Computed values

1. Mg<sub>3</sub>TeSe<sub>2</sub> [Imm2]: r2SCAN+rVV10 magnetic moment per atom 0.00 μB/atom
2. KGaO2 [Pna21]: r²SCAN cell volume per atom 15.3 Å3/atom [lab value: KGaO2 (Pbca): volume 15.07 Å³/atom (diffraction)]
3. KSrOsTcO6 [F-43m]: r²SCAN magnetic moment per atom 0.00 μB/atom
4. gold aluminum sulfide (AuAlS<sub>2</sub>) [P6<sub>3</sub>/mmc]: r²SCAN compression modulus 88 GPa